Simulation summary

formula; space group; case; expt.; method; atomic volume [Å³/atom]
Nb2HfCN2; P3m1; -; -; DFT (PBEsol); 11.0
AgCo; P-6m2; uniaxial strain ε = -3% along [11-20]; -; DFT (PBE); 14.4
ZrHfS2Se2; C2; -; -; PET-OMat-S (machine-learned potential); 34.4
AuScSeTe; P3m1; at 2 GPa; -; SevenNet-0 (machine-learned potential); 27.7
SnTiSrBaO6; Pmmm; -; -; PW91; 13.5
Pb2RuLi; Fm-3m; -; -; PBEsol+SOC; 18.7
hexagonal diamond Si; P63/mmc; +2.4% biaxial strain in the (0001) plane; unstrained Si (Fd-3m): volume = 20.02 Å³/atom (diffraction); spline MEAM (force field); 20.8
InGaPAs; Pmm2; -; -; DFT (PBE); 25.1